Calculated properties

CNTa4 (C2/m, #12), neutral interstitial N, 36-atom cell by HSE06 -> DOS near EF (about ±0.4 eV) 0.294 states/eV per atom
rocksalt InSe (Fm-3m, #225), substitutional Ca impurity at the In site, 1 in 16 by LDA (remark: doubtful: it includes the strain energy of another functional's geometry) -> substitutional energy -2.83 eV
AlCa2GaIr2 (C2/c, #15) by r2SCAN+SOC -> DOS near EF (about ±0.4 eV) 0.392 states/eV per atom
MgCd4Se5 (Cm), (010) surface, 4.3 Å film by r2SCAN -> surface energy per unit area 0.34 J/m2
Ru3Ta (P63/mmc, #194), neutral antisite Ta on the Ru sublattice, 24-atom cell by PBEsol -> DOS near EF (about ±0.4 eV) 1.007 states/eV per atom
HfCrRuAl (F-43m), neutral Hf-on-Ru antisite, 32-atom cell, from the pure elements by PET-OMat-S (machine-learned potential) -> formation enthalpy 3.08 eV
Mn3Sb, (111) thin film, about 9 Å thick, with Fe for the outermost Mn by LDA -> magnetic moment per atom 1.52 μB/atom
scheelite-type KO4Ru by WC -> DOS near EF (about ±0.4 eV) 0.584 states/eV per atom, spin polarisation near the Fermi level 44.05 %, largest local spin magnetic moment μ_spin 0.488 Bohr magnetons [measured: ordered moment = 0.57 μB (for Ru, 3.5 K, neutron powder diffraction)]
La2PPt2Sb (P3m1, #156) by PET-OMat-S (machine-learned potential) -> elastic stiffness constant C44 31.43 GPa, isotropic Poisson ratio (VRH) 0.352, longitudinal acoustic velocity (polycrystalline average) 3.727 km s⁻¹, speed of sound (shear waves, polycrystal) 1.779 km s⁻¹, Debye temperature from elastic wave velocities 207.7 K
SnGe14Si (P3m1) by optB88-vdW -> theoretical gap between the highest occupied and lowest unoccupied levels 0.000 eV
(1 0 0) As2K2Pt surface (Cmcm, #63), 12.6 Å film by HSE06 -> theoretical energy gap 0.57 eV
(0 0 1) Bi2O2S surface (Pnnm, #58), 5.7 Å film by r2SCAN -> surface energy per unit area 0.87 J/m2
Al3Y3Zn2 (Cmcm, #63) by PBEsol -> DOS near EF (about ±0.4 eV) 0.700 states/eV per atom, polycrystalline shear modulus in the Voigt-Reuss-Hill approximation 50.00 GPa, aggregate Young's modulus Y (VRH) 122.7 GPa, isotropic Poisson ratio (VRH) 0.227, longitudinal acoustic velocity (polycrystalline average) 5.466 km s⁻¹, speed of sound (shear waves, polycrystal) 3.248 km s⁻¹
(11-20) AgF2Ni surface (R-3m, #166), 7.3 Å film by AM05 -> largest local spin magnetic moment μ_spin 1.617 Bohr magnetons
(0 0 1) BiLi9Sb2 surface (Immm, #71), 13.9 Å film by r2SCAN -> ionization energy 3.83 eV
HgTe (P3221, #154), substitutional Bi impurity at the Hg site, 1 in 12 by HSE06 (remark: doubtful: it includes the strain energy of another functional's geometry) -> substitutional energy 0.81 eV
(11-20) Mg2Pb3S3Se2 surface (R3m, #160), 4.0 Å film by PBEsol -> surface energy per unit area 0.28 J/m2
HfNiTiZr (I4/mmm, #139) by PET-OMat-S (machine-learned potential) -> speed of sound (shear waves, polycrystal) 2.109 km s⁻¹, Debye temperature from elastic wave velocities 269.6 K
cubic double perovskite Ba2O6UZn, substitutional Os impurity at the U site, 1 in 4 by r2SCAN -> theoretical gap between the highest occupied and lowest unoccupied levels 0.000 eV
Al2Ga4P3Sb3 (Pm, #6), neutral vacancy on the Sb sublattice (next to 1 Al and 3 Ga), 24-atom cell by r2SCAN+D3(BJ)-ATM (remark: doubtful) -> total magnetic moment per cell 0.481 Bohr magnetons, largest local spin magnetic moment μ_spin 0.062 Bohr magnetons
(0 0 1) Ag8MgSn2 surface (C2/m, #12), 12.7 Å film by PBEsol -> DOS near EF (about ±0.2 eV) 0.345 states/eV per atom
(0 1 0) S5Sc6Si surface (C2/m, #12), 5.5 Å film by EV93 -> DOS near EF (about ±0.2 eV) 0.437 states/eV per atom
Ga6P5Sb (P3m1, #156), neutral vacancy on the Sb sublattice, 48-atom cell, from the pure elements by r2SCAN+rVV10 (remark: doubtful) -> formation enthalpy 1.68 eV
MgPd8 (I4/mmm, #139) by EAM (force field) -> volume per atom 15.3 Å³ per atom
M-NbO4Y, substitutional Sc impurity at the Nb site, 1 in 4 by PBEsol -> substitutional energy 3.56 eV
MgMo4Ir5 (P4/mmm), (110) surface, 7.8 Å film by HSE06 -> theoretical energy gap 0.00 eV
Sc5C (R-3m) by MACE-MPA-0 (machine-learned potential) (remark: without LO-TO splitting) -> highest phonon wavenumber at q = 0 (without LO–TO splitting) 425 cm-1
O4VY (I41/amd, #141) by MS1 -> volume per atom 13.5 Å³ per atom [measured: volume = 13.28 Å³/atom (diffraction)]
Ni2Si2Zr (I4/mmm, #139), substitutional Ir impurity at the Ni site, 1 in 10 by PBEsol -> substitutional energy 0.00 eV
BaGeAs (P-6m2) by LDA (remark: without LO-TO splitting) -> highest phonon wavenumber at q = 0 (without LO–TO splitting) 179 cm-1
Al3Ge2Sc3Zn (P31m, #157), neutral interstitial Sc, 27-atom cell by HSEsol -> DOS near EF (about ±0.4 eV) 0.405 states/eV per atom
Mn2Pt9Sn (P4/mmm, #123), substitutional Ti impurity at the Mn site, 1 in 4 by r2SCAN+rVV10 -> DOS near EF (about ±0.4 eV) 0.605 states/eV per atom, spin polarisation near the Fermi level 15.83 %, total magnetic moment per cell 14.74 Bohr magnetons, largest local spin magnetic moment μ_spin 4.212 Bohr magnetons